Simulation summary

Q: What does r2SCAN give for L12 zirconium trialuminide?
A: The mean atomic volume is 17.1 Å³ per atom.
As measured, ZrAl3 (I4/mmm) has a volume of 17.28 Å³/atom (diffraction).

Task: estimate the r2SCAN result for hexagonal Bi1 Pd1 in P6₃/mmc.
Answer: mean atomic volume 22.6 Å³ per atom
Experiment gives it a volume of 22.04 Å³/atom (diffraction).

Task: estimate the PBEsol result for orthorhombic Ac2 As1 O2 in Cmce.
Answer: mean atomic volume 23.9 Å³ per atom

Task: estimate the r2SCAN result for orthorhombic B1 Cu1 S1 Se1 in Pna2₁.
Answer: mean atomic volume 15.4 Å³ per atom

Task: estimate the r2SCAN result for K2BaV4N8 in P4mm.
Answer: mean atomic volume 15.4 Å³ per atom

Q: What does rev-vdW-DF2 give for Ca4PbI4 in C2/m?
A: The mean atomic volume is 37.9 Å³ per atom.

Q: What does r2SCAN give for monoclinic F5 Mg1 Rh1 in C2/c?
A: The mean atomic volume is 12.2 Å³ per atom.

Task: estimate the r2SCAN result for hexagonal In1 Ni1 Tm1 in P6̄2m.
Answer: mean atomic volume 19.2 Å³ per atom

Q: What does r2SCAN give for orthorhombic Ir2 Zn1 Zr2 in Immm?
A: The mean atomic volume is 17.9 Å³ per atom.

Task: estimate the r2SCAN result for A15 Ta₃Sn.
Answer: mean atomic volume 18.5 Å³ per atom
Experimentally, it has a volume of 18.36 Å³/atom (diffraction).

Task: estimate the r²SCAN+rVV10 result for rhombohedral Ag1 Cl2 Rb1 in R3̄m.
Answer: mean atomic volume 40.0 Å³ per atom

Q: What does r2SCAN give for cubic Ca3 Pd13 in Im3̄m?
A: The mean atomic volume is 16.5 Å³ per atom.

Q: What does r²SCAN+rVV10 give for Cs3Ag3I2Br4 in I-4m2?
A: The mean atomic volume is 35.8 Å³ per atom.

Q: What does r²SCAN+rVV10 give for cubic K2 O3 Sn2 in I2₁3?
A: The mean atomic volume is 20.2 Å³ per atom.
As measured, K2 O3 Sn2 (R-3m) has a volume of 21.28 Å³/atom (diffraction).

Q: What does r²SCAN+U give for orthorhombic distrontium cerate in Pbam?
A: The mean atomic volume is 16.4 Å³ per atom.

Q: What does r2SCAN give for hexagonal Au1 Pr1 Si1 in P6₃/mmc?
A: The mean atomic volume is 22.7 Å³ per atom.

Q: What does r2SCAN give for CsNiAs in Pnma?
A: The mean atomic volume is 30.5 Å³ per atom.

Q: What does r²SCAN+rVV10 give for monoclinic Cr1 O9 S1 U1 in P2₁/c?
A: The mean atomic volume is 15.9 Å³ per atom.

Q: What does r2SCAN give for rhombohedral N3 Sc1 W1 in R3̄?
A: The mean atomic volume is 11.7 Å³ per atom.

Task: estimate the r²SCAN+rVV10 result for monoclinic I6 K3 Lu1 in C2.
Answer: mean atomic volume 45.5 Å³ per atom

Q: What does r2SCAN give for monoclinic sodium indium tungstate in P2/c?
A: The mean atomic volume is 12.3 Å³ per atom.
As measured, it has a volume of 12.27 Å³/atom (diffraction).

Q: What does HSE06+D3 give for monoclinic Cl2 S2 Sn1 in P2₁/c?
A: The mean atomic volume is 23.3 Å³ per atom.

Q: What does r2SCAN give for scheelite-type zirconium silicate?
A: The mean atomic volume is 9.8 Å³ per atom.
When it is measured, the volume is 10.09 Å³/atom (diffraction).

Task: estimate the r2SCAN result for Ni2MnAl in Fm-3m.
Answer: mean atomic volume 12.0 Å³ per atom